Simulation summary

InGa<sub>5</sub>As<sub>6</sub> (#8) was studied in DFT (PBE), where its cell parameter a equals 7.148 Å, its b equals 12.38 Å, its cell length c equals 7.149 Å, its ρ equals 5.081 g/cm^3, its average nearest-neighbour interatomic distance equals 2.508 Å and its angle β between the conventional lattice vectors a and c equals 109.5 deg.

Ca<sub>2</sub>ZnCoSi<sub>4</sub>O<sub>12</sub> (#5) was studied in PBE+U, where its calculated band gap E<sub>g</sub> equals 3.0 eV.

Within DFT (r2SCAN), the neutral beryllium vacancy in Be<sub>4</sub>Se<sub>3</sub>S (#215) (supercell size: 64 atoms) is found to have a calculated largest eigenvalue gap in the neighborhood of the Fermi level of 2.686 eV and a calculated HOMO-LUMO energy gap ΔE<sub>HL</sub> of 0.000 eV.

Within DFT (PBEsol), L10 NiPt (#123) is found to have a DOS near E<sub>F</sub> (about ±0.2 eV) of 1.500 states/eV per atom, a mean Fermi velocity ⟨v<sub>F</sub>⟩ of 3.270 10⁵ m/s, a spin polarisation near the Fermi level of -50.40 % and a highest spin magnetic moment among all atomic sites of 0.751 μB. As measured, Ni0.5Pt0.5 (alloy, Fm-3m) has an ordered moment of 0.28 μB (for Ni, magnetic diffuse neutron scattering).

Within BLYP, a tellurium atom occupying a selenium lattice site in sulvanite copper niobium selenide (substitution level 1/16) (remark: doubtful: it includes the strain energy of another functional's geometry) is found to have a ΔE<sub>sub</sub> of 0.5 eV.

Within DFT (PBEsol), SnGe<sub>2</sub> (#164) is found to have a DOS near E<sub>F</sub> (about ±0.2 eV) of 0.157 states/eV per atom.

GaBNSb (#31) was studied in DFT (r2SCAN), where its ρ equals 6.052 g/cm^3, its average nearest-neighbour interatomic distance equals 1.852 Å, its cell parameter a equals 3.474 Å, its b equals 5.966 Å, its cell length c equals 5.727 Å and its average distance from Sb to its 3 nearest neighbors equals 2.266 Å.

The (11-20) face of 211 MAX phase vanadium aluminum carbide (t<sub>film</sub> = 7.2 Å) was studied in DFT (r2SCAN), where its calculated band gap E<sub>g</sub> equals 0.0 eV. Experiment gives bulk V2AlC (MAX phase, P63/mmc) a band gap of 0 eV (a metal, no gap).